{"formula": "Ru2Rh", "sg": "C2/c", "xc": "LDA", "DOS near EF (about ±0.2 eV) [states/eV per atom]": 0.835}
{"formula": "ScInO3", "sg": "R3c", "xc": "PBEsol", "lowest ω_opt(Γ) (< 0 if imaginary) [cm⁻¹]": 139.7, "average ε∞": 4.781, "static refractive index n(0) averaged over directions": 2.187, "Δn (ne − no)": -0.069}
{"formula": "LaYO3", "sg": "Cm", "case": "+4.5% biaxial strain in the (10-10) plane", "xc": "PBE", "unit-cell parameter a [angstrom]": 6.321, "lattice parameter b [angstrom]": 3.984, "lattice parameter c [angstrom]": 6.324}
{"formula": "HfZrS4", "sg": "P21/c", "case": "(010) surface, 6.3 Å film", "xc": "PBEsol", "average nearest-neighbor distance [angstrom]": 2.423, "distance between the top and bottom atomic planes of the slab [angstrom]": 5.394, "shortest interatomic contact [angstrom]": 2.414}
{"formula": "tetragonal SrTiO3", "sg": "I4/mcm", "xc": "SCAN", "volume [Å3/atom]": 11.9, "lab value": "volume = 11.84 Å³/atom (diffraction)"}
{"formula": "AgPt", "sg": "P4/mmm", "xc": "SevenNet-l3i5 (machine-learned potential)", "volume [Å3/atom]": 16.8}
{"formula": "ZnGeO3", "sg": "Ibam", "xc": "PBE", "volume [Å3/atom]": 14.4}
{"formula": "B1 InN", "case": "neutral In vacancy defect (v_In), supercell size: 32 atoms", "xc": "PBEsol", "remark": "doubtful", "DOS near EF (about ±0.4 eV) [states/eV per atom]": 0.374}
{"formula": "GaAl2BN4", "sg": "Fmm2", "case": "neutral antisite B on the Ga sublattice (B_Ga), vs. pure elements, 32 atoms/cell", "xc": "PBE", "formation energy E_f [eV]": -0.54}
{"formula": "ordered Sc0.4In0.2Al0.4N", "sg": "Cm", "xc": "PET-OMAD-S+D3(BJ) (machine-learned potential)", "G_VRH [GPa]": 144.1, "isotropic Young's modulus in the Voigt–Reuss–Hill (VRH) scheme [GPa]": 349.4, "ν (Hill average)": 0.212, "longitudinal acoustic velocity (polycrystalline average) [km s⁻¹]": 8.550, "transverse sound velocity vt of the polycrystalline aggregate [km s⁻¹]": 5.166, "θD from the mean sound velocity [K]": 786.3}
{"formula": "ordered Zr0.5Ti0.5N", "sg": "P3m1", "case": "W substituting for Zr (W_Zr), 1 in every 9 substituted", "xc": "optB86b-vdW", "remark": "doubtful: it includes the strain energy of another functional's geometry", "substitution energy E_sub [eV]": 2.80}
{"formula": "ordered In0.4Al0.6Sb (11-20) surface", "sg": "R3m", "case": "8.9 Å thin film", "xc": "PET-OMat-S (machine-learned potential)", "surface energy γ [J/m²]": 0.43}
{"formula": "InGaNAs", "sg": "P3m1", "xc": "PET-OMAD-S (machine-learned potential)", "volume [Å3/atom]": 18.9}
{"formula": "O3-NaCoO2 (11-20) surface", "sg": "R-3m", "case": "8.7 Å thin film", "xc": "HSE06", "computed smallest valence-to-conduction band gap at the same k-point [eV]": 2.615}
{"formula": "TiNbCo4", "sg": "F-43m", "case": "neutral H in an interstitial position (H_i), supercell size: 24 atoms", "xc": "PBE", "remark": "doubtful", "total magnetic moment per cell [μ_B]": 5.841}
{"formula": "beta-Si3N4", "sg": "P63/m", "case": "(0001) surface, 5.9 Å film", "xc": "non-SCC DFTB (tight binding)", "surface energy γ [J/m²]": 1.60, "lab value": "Si3N4 (phase not stated): mean surface energy = 1.8 J/m² (clean powder)"}
{"formula": "MoPt2-type VPt2 (001) surface", "case": "4.2 Å thin film", "xc": "PBE", "work function Φ [eV]": 5.44}
{"formula": "AlS", "case": "Sn substituting for Al (Sn_Al) in a sheet, 1 in every 18 substituted", "xc": "r2SCAN", "work function Φ [eV]": 4.03}
{"formula": "CdCrSe2 (11-20) surface", "sg": "R3m", "case": "4.2 Å thin film", "xc": "PBEsol", "average nearest-neighbor distance [angstrom]": 2.482, "distance between the top and bottom atomic planes of the slab [angstrom]": 2.205, "shortest interatomic contact [angstrom]": 2.418}
{"formula": "ZrN", "sg": "P63/mmc", "xc": "rev-vdW-DF2", "DOS near EF (about ±0.2 eV) [states/eV per atom]": 0.365, "mean Fermi speed [10⁵ m/s]": 4.618}
{"formula": "LaScBiAlO6", "sg": "R3", "xc": "AM05", "E_mix (ref. La2BiAlO6 and Sc2BiAlO6, both R-3) [meV/atom]": 22.98}
{"formula": "MnNiP", "sg": "P-62m", "case": "Cu substituting for Ni (Cu_Ni), 16.7% Cu-doped", "xc": "r2SCAN", "remark": "doubtful: the average over energy may be far from the value at the Fermi level itself, and can even change the other way", "spin polarization near EF [%]": -25.06}
{"formula": "CaMg", "sg": "Cmmm", "xc": "PBE+D3", "remark": "doubtful: it includes the strain energy of another functional's geometry", "ΔEf [eV atom⁻¹]": -0.09}
{"formula": "As3PNb4O16", "sg": "P1", "xc": "PBE", "remark": "doubtful: it includes the strain energy of another functional's geometry", "E_mix (ref. AsNbO4 and PNbO4, both Pna21) [meV/atom]": -2.651}